{"compound": "CuVF5 (copper vanadium fluoride)", "space_group": "C2/c", "method": "DFT-HSE06", "computed least direct gap [eV]": 2.41}
{"compound": "β-diindium triselenide", "space_group": "R-3m", "method": "DFT-HSE06", "computed least direct gap [eV]": 1.01, "measured": "smallest direct gap = 1.16 eV (β, in the basal plane, 300 K, E perpendicular to c, absorption)"}
{"compound": "La2W3O12 (lanthanum(III) tungstate)", "space_group": "P-421m", "method": "r2SCAN0", "computed least direct gap [eV]": 7.09, "density [g/cm³]": 5.26, "energy above competing phases [meV/atom]": 25, "measured": "La2W3O12 (C2/c): density = 6570 kg/m³, or 6.57 g/cm³"}
{"compound": "NF7C", "space_group": "Pc", "method": "DFT-HSE06", "computed least direct gap [eV]": 9.26}
{"compound": "GaZnSrSi5As2", "space_group": "P-3m1", "method": "DFT-HSE06", "computed least direct gap [eV]": 1.31}
{"compound": "Na5Ca4V4O16F", "space_group": "I-4", "method": "DFT-HSE06", "computed least direct gap [eV]": 5.54}
{"compound": "wurtzite-stannite MgCu2SiSe4", "method": "DFT-HSE06", "computed least direct gap [eV]": 2.11, "computed band gap with spin-orbit coupling [eV]": 2.08, "density [g/cm³]": 4.61, "energy above competing phases [meV/atom]": -16, "measured": "density = 4.676 g/cm³ (orthorhombic, single crystal, calculated from X-ray cell)"}
{"compound": "Al2In4AgLi5Te12", "space_group": "C2", "method": "DFT-HSE06", "computed least direct gap [eV]": 2.28}
{"compound": "Ra2CaWO6 (radium calcium tungsten oxide)", "space_group": "Fm-3m", "method": "r2SCAN+U", "computed least direct gap [eV]": 3.40}
{"compound": "AlWO4 (aluminum tungsten oxide)", "space_group": "Cmmm", "method": "r2SCAN+U", "computed least direct gap [eV]": 2.16}
{"compound": "half-Heusler LiMgP", "space_group": "F-43m", "method": "DFT-HSE06", "computed least direct gap [eV]": 3.29}
{"compound": "Ca3V2O8 (calcium orthovanadate)", "space_group": "C2/m", "method": "DFT-HSE06", "computed least direct gap [eV]": 5.30, "measured": "Ca3V2O8 (R3c): optical gap = 3.55 eV (powder, UV-vis diffuse reflectance onset)"}
{"compound": "ScGaO3 (scandium gallium oxide)", "space_group": "P63/mmc", "method": "DFT-HSE06", "computed least direct gap [eV]": 4.80, "computed band gap with spin-orbit coupling [eV]": 4.70, "density [g/cm³]": 4.92, "energy above competing phases [meV/atom]": 12}
{"compound": "Ca2AgO3 (calcium silver oxide)", "space_group": "P-1", "method": "DFT-HSE06", "computed least direct gap [eV]": 1.32, "computed band gap with spin-orbit coupling [eV]": 1.23}
{"compound": "RbSc2TaO6 (rubidium scandium tantalum oxide)", "space_group": "R-3", "method": "PBE0", "computed least direct gap [eV]": 6.82, "computed band gap with spin-orbit coupling [eV]": 6.73, "density [g/cm³]": 4.35, "energy above competing phases [meV/atom]": 49}
{"compound": "MoBO3", "space_group": "P63/mmc", "method": "DFT-HSE06", "computed least direct gap [eV]": 3.02, "computed band gap with spin-orbit coupling [eV]": 2.80, "density [g/cm³]": 4.11}
{"compound": "TlScS2 (thallium scandium sulfide)", "space_group": "P63/mmc", "method": "DFT-HSE06", "computed least direct gap [eV]": 2.64}
{"compound": "VPtB5P6O26", "space_group": "Pnc2", "method": "DFT-HSE06", "computed least direct gap [eV]": 1.89}
{"compound": "Na3Li3As2 (sodium lithium arsenide)", "space_group": "P21/m", "method": "DFT-HSE06", "computed least direct gap [eV]": 1.33}
{"compound": "thortveitite-type indium disilicate", "method": "DFT-HSE06", "computed least direct gap [eV]": 4.79, "computed band gap with spin-orbit coupling [eV]": 4.72}
{"compound": "SrGa2O4 (strontium gallate)", "space_group": "Pnma", "method": "DFT-HSE06", "computed least direct gap [eV]": 4.68}
{"compound": "KMgHF2", "space_group": "P4/mmm", "method": "DFT-HSE06", "computed least direct gap [eV]": 7.37}
{"compound": "TlGaAl2As4", "space_group": "I-42m", "method": "DFT-HSE06", "computed least direct gap [eV]": 1.25}
{"compound": "CeCmO4", "space_group": "I41/amd", "method": "DFT-HSE06", "computed least direct gap [eV]": 1.51}
{"compound": "AsCl2F", "space_group": "Pnma", "method": "HSE06+D3", "computed least direct gap [eV]": 5.44, "density [g/cm³]": 2.79, "energy above competing phases [meV/atom]": 25}
{"compound": "Mo2NbHg2KTe3Se3", "space_group": "Cm", "method": "r2SCAN+rVV10", "computed least direct gap [eV]": 0.84}
{"compound": "PbBi12O20 (lead bismuth oxide)", "space_group": "I23", "method": "DFT-HSE06", "computed least direct gap [eV]": 3.35, "density [g/cm³]": 9.17, "energy above competing phases [meV/atom]": 14}
{"compound": "CsAlTe2 (cesium aluminum telluride)", "space_group": "C2/c", "method": "DFT-HSE06", "computed least direct gap [eV]": 2.87}
{"compound": "CaIn2Se4 (calcium indium selenide)", "space_group": "Cccm", "method": "DFT-HSE06", "computed least direct gap [eV]": 2.64}
{"compound": "Hg6TeO6F6", "space_group": "R-3", "method": "DFT-HSE06", "computed least direct gap [eV]": 1.13}
{"compound": "bismuthinite (bismuth(III) sulfide)", "space_group": "Pnma", "method": "r2SCAN+D4", "computed least direct gap [eV]": 1.70, "measured": "Bi2S3 (Pnma): smallest direct gap = 1.7 eV (electrodeposited film)"}
{"compound": "cubic zirconium dioxide", "space_group": "Fm-3m", "method": "DFT-HSE06", "computed least direct gap [eV]": 5.40, "measured": "ZrO2 (monoclinic, P21/c): smallest direct gap = 5.3 eV (electron energy loss spectroscopy)"}